Calculated properties

[RPBE] hexagonal LuNi₅ in No. 191, +3.38% shear strain between [0001] and [11-20]: DOS within ~0.2 eV of EF = 0.996 states/eV per atom, spin polarisation in the vicinity of the Fermi level = -39.90 %, largest on-site spin moment = 0.389 μB
[DFT (PBEsol)] rhombohedral Zr₃Sn₃N₈ in No. 146 (remark: doubtful: it includes the strain energy of another functional's geometry): E_f = -0.59 eV per atom
[r²SCAN+rVV10] tetragonal CuAlO₂ in No. 99: DOS within ~0.2 eV of EF = 0.221 states/eV per atom, mean Fermi speed = 1.730 10⁵ m/s
[DFT (PBEsol)] hexagonal CaCdGeP₂ in No. 186, +2% uniaxial strain along [11-20], other dimensions held: total energy per atom referenced to zero strain = 2.392 meV atom⁻¹, uniaxial stress (tension positive) = 1.771 GPa
[DFT (PBEsol)] orthorhombic ordered Ge₀.₇₅Si₀.₂₅O₂ in No. 65: calculated energy gap = 2.23 eV
[r²SCAN+D3(BJ)] orthorhombic W₂TiMoSe₈ in No. 25, -1% biaxial strain in the (010) plane: DOS within ~0.4 eV of EF = 0.246 states/eV per atom, total energy per atom referenced to zero strain = 3.116 meV atom⁻¹, mean in-plane stress σ∥ (positive = tensile) = -2.282 GPa
[LAK] B33 CuZr: DOS within ~0.2 eV of EF = 0.901 states/eV per atom, mean Fermi speed = 2.449 10⁵ m/s
[HSE06@PBE] anatase-type ZrO₂: calculated min. direct gap = 6.126 eV; vs lab value: ZrO2 (monoclinic, P21/c): smallest direct gap 5.3 eV (electron energy loss spectroscopy)
[DFT (PBE)] trigonal ordered Ge₀.₇₅Si₀.₂₅ in No. 156, -0.5% uniaxial strain along [0001]: atomic volume = 22.9 Å^3/atom
[MACE-MPA-0 (machine-learned potential)] tetragonal CuMn₂InTe₄ in No. 121: incompressibility = 40 GPa
[r2SCAN meta-GGA] tetragonal Sr₂HfTiO₆ in No. 87: atomic volume = 12.8 Å^3/atom
[r2SCAN meta-GGA] L10 PdZn, +1.6% uniaxial strain along [001] (remark: doubtful; without LO-TO splitting): highest phonon wavenumber at q = 0 (without LO–TO splitting) = 194 cm⁻¹
[DFT (PBEsol)] orthorhombic MnFeNi₆ in No. 65, +1.5% biaxial strain in the (001) plane: DOS within ~0.4 eV of EF = 0.847 states/eV per atom, spin polarisation in the vicinity of the Fermi level = -20.26 %, largest on-site spin moment = 3.149 μB, total energy per atom referenced to zero strain = 3.936 meV atom⁻¹, mean in-plane stress σ∥ (positive = tensile) = 3.821 GPa
[Stillinger-Weber (force field)] Zn2SeTe in Pm: lowest ω_opt(Γ) (< 0 if imaginary) = 61.48 cm⁻¹
[DFT (PBE)] orthorhombic Ni₃AgAl₄ in No. 65, -0.75% biaxial strain in the (001) plane: DOS within ~0.2 eV of EF = 0.329 states/eV per atom
[SCAN] orthorhombic ordered Sb₂S₁.₅Te₁.₅ in No. 71, at 8 GPa: DOS within ~0.2 eV of EF = 0.500 states/eV per atom
[PBE+D3] monoclinic BaSnP₂O₈ in No. 12 (remark: doubtful): hole effective mass mh* harmonically averaged over directions = 2.389 mₑ
[SevenNet-0 (machine-learned potential)] tetragonal Fe₄BiP in No. 99: E_f = 0.02 eV per atom
[DFT (PBE)] pyrite-type RuS₂ in No. 205: isotropic shear modulus μ (Hill approximation) = 122.2 GPa, Hill Young's modulus EH = 296.9 GPa, c11 = 402.9 GPa, c12 = 58.44 GPa, c44 = 96.89 GPa
[PET-OMat-S+D3(BJ) (machine-learned potential)] orthorhombic Sn₂SiGeO₈ in No. 47: atomic volume = 10.7 Å^3/atom
[BLYP] cubic KLaTi₂O₆ in No. 225: energy per atom referenced to the P4/mmm-ordered phase with 33% unlike pairs = 50.98 meV atom⁻¹
[PET-OMat-S (machine-learned potential)] HfZrSe₂Te₂, two-dimensional structure, +3.6% biaxial strain in its plane: total energy per atom referenced to zero strain = 21.61 meV atom⁻¹, average in-plane stress (tensile positive) = 2.120 N/m
[PET-OMat-S (machine-learned potential)] tetragonal YSc₂InN₄ in No. 119, +2.4% biaxial strain in the (110) plane: total energy per atom referenced to zero strain = 15.95 meV atom⁻¹, mean in-plane stress σ∥ (positive = tensile) = 8.252 GPa
[DFT (PBE)] hexagonal LaYH₆O₆ in No. 174: calculated energy gap = 3.81 eV
[rSCAN] trigonal Na₂PdC₂ in No. 164, at 2.5 GPa: electron effective mass = 0.22 mₑ
[DFT (PBEsol)] orthorhombic Ti₂Mo₂CN₃ in No. 44, +2.25% shear strain between [001] and [100]: calculated energy gap = 0.00 eV
[r2SCAN meta-GGA] Pd4GeSi3 in P21: E_f = -0.48 eV per atom
[DFT (PBEsol)] beta′-AgZn: DOS within ~0.2 eV of EF = 0.240 states/eV per atom, mean Fermi speed = 14.14 10⁵ m/s
[rev-vdW-DF2] Tl2GeCl3I3 in R3m, -1.5% biaxial strain in the (0001) plane: atomic volume = 31.8 Å^3/atom
[EAM (force field)] tetragonal WPt in No. 123: atomic volume = 16.6 Å^3/atom
[optB88-vdW] cubic GeS in No. 216: atomic volume = 28.8 Å^3/atom; vs lab value: GeS (Pnma): volume 20.48 Å³/atom (diffraction)
[DFT (PBE)] tetragonal BaHfZn₂ in No. 123, +2% uniaxial strain along [110], other dimensions held: DOS within ~0.2 eV of EF = 0.644 states/eV per atom, mean Fermi speed = 4.041 10⁵ m/s, total energy per atom referenced to zero strain = 3.473 meV atom⁻¹, uniaxial stress (tension positive) = 2.135 GPa